DFT results

With r2SCAN meta-GGA, we obtain for potassium sodium telluride (KNaTe) (#194) a volume per atom of 34 Å3/atom. Experimentally, KNaTe (Pnma) has a volume of 33.78 Å³/atom (diffraction).

With r2SCAN meta-GGA, we obtain for lithium zinc nitride (LiZn$_{4}$N$_{3}$) (#8) a magnetization M of 0.0 μ_B/atom.

Calculations on lithium magnesium aluminum telluride (Li$_{2}$MgAl$_{2}$Te$_{5}$) (#21) (ISPIN = 1) with r2SCAN meta-GGA yield a theoretical smallest valence-to-conduction band separation at the same k-point of 2.69 eV.

With r2SCAN meta-GGA, we obtain for beryllium aluminum boride (BeAlB$_{2}$) (#160) a formation energy from the elements of 0.1 eV/atom.

With r2SCAN meta-GGA, we obtain for nickel aluminum silicide (Ni$_{3}$Al$_{6}$Si) (#139) a volume per atom of 14 Å3/atom.

With GGA-PBE, we obtain for intermetallic TiPt$_{8}$ (#139) a formation energy from the elements of -0.5 eV/atom.

Calculations on GdBO$_{3}$ (#62) with r2SCAN meta-GGA yield a magnetization M of 0.0 μ_B/atom. Experiment gives GdBO3 (C2/c) a saturation moment per atom of 1.32 μB (powder, 2 K, magnetisation saturated in 9 T).

Calculations on Mg3Mn2VO6 (C2/m) with PBE+U yield a theoretical smallest valence-to-conduction band separation at the same k-point of 1.73 eV.